| compound | space group | case | experiment | functional | remark | result |
|---|---|---|---|---|---|---|
| HfTiNbN3 | I4mm | -1.5% biaxial strain in the (110) plane | - | PET-OMat-S (machine-learned potential) | - | total energy per atom referenced to zero strain 8.811 meV/atom; average of the two in-plane principal stresses (tension taken as positive) -9.145 GPa |
| tetragonal PbTiO3 | P4mm | +1.6% uniaxial strain along [001] | - | PBE | - | mean transverse normal strain -0.287 % |
| PbBr2 | - | sheet | - | PBEsol | - | electron affinity χ 4.26 eV |
| intermetallic W6Mo | Fmmm | under uniaxial strain of +1.5% in the [010] direction | - | r²SCAN+rVV10 | - | N(E) within ~0.2 eV of E_F 0.419 states/eV per atom; total energy per atom referenced to zero strain 4.721 meV/atom; uniaxial stress (+ tensile, − compressive) 6.447 GPa |
| barium titanium ruthenium oxide Ba2TiRuO6 | P4/mmm | (001) biaxial strain, ε = -1% | - | TPSS | doubtful | maximum spin magnetic moment on a single atom 0.703 μB |
| lead iron zirconium oxide PbFe2ZrO6 | R3 | - | - | PET-OMat-S (machine-learned potential) | - | mean atomic volume 12.5 Å³ per atom |
| Pt6Ge2Si | P-6 | - | - | MACE-MPA-0 (machine-learned potential) | - | frequency of the lowest Γ-point optical mode (negative values denote imaginary frequencies) -51.94 cm-1 |
| ordered ZnS0.8Se0.2 | I-4m2 | (001) biaxial strain, ε = +1.2% | - | PBEsol | - | electron effective mass 0.15 m0 |
| vacancy-ordered double perovskite SnCs2Br6 | - | - | - | PBE | - | VRH Poisson's ratio 0.279; aggregate compressional wave velocity V_P 1.998 km s⁻¹; v_t (polycrystal) 1.106 km s⁻¹; Θ_D (elastic) 108.8 K |
| CuCdNiF6 | P-31c | - | - | PBE+U | - | maximum spin magnetic moment on a single atom 1.840 μB |
| cubic ZrSrO3 | - | at a pressure of 4.5 GPa | ZrSrO3 (Pnma) at ambient pressure: Poisson's ratio = 0.25 | PBEsol | - | VRH Poisson's ratio 0.270; aggregate compressional wave velocity V_P 7.604 km s⁻¹; v_t (polycrystal) 4.270 km s⁻¹; Θ_D (elastic) 590.8 K |
| zincblende BP | - | - | highest zone-centre phonon = 794 cm⁻¹ (zinc blende, 300 K, Raman scattering) | r2SCAN | without LO-TO splitting | maximum zone-center phonon frequency (no LO-TO splitting) 820 cm-1 |